First-principles data

We ran CHGNet 0.3.0 (machine-learned potential) on ordered Ge0.75Si0.25 (No. 156) and found that its volume per atom is 22.9 Å3/atom.
In the lab, NiSi (Pnma) shows a volume of 12.15 Å³/atom (diffraction). We ran PET-OMat-S (machine-learned potential) on MnP-type nickel monosilicide and found that its volume per atom is 12.1 Å3/atom.
When CaSrNb2O6 (P4/mmm) is calculated with PBEsol, the volume per atom is 12.8 Å3/atom.
When Pt3TiSi4 (No. 6) (-1.5% equibiaxial strain in (001)) is calculated with PBEsol, the volume per atom is 14.8 Å3/atom.
We ran PBEsol on PbHgSTe (No. 156) and found that its volume per atom is 32.7 Å3/atom.
When Heusler SnCoCu2 is calculated with PET-OMat-S (machine-learned potential), the volume per atom is 13.9 Å3/atom.
We ran PET-OMat-S (machine-learned potential) on PdCeCd (No. 189) and found that its volume per atom is 23.1 Å3/atom.
Experimentally, SrTiO3 (Pm-3m) has a volume of 11.91 Å³/atom (diffraction). When cubic strontium titanate (No. 221) is calculated with PBEsol, the volume per atom is 11.8 Å3/atom.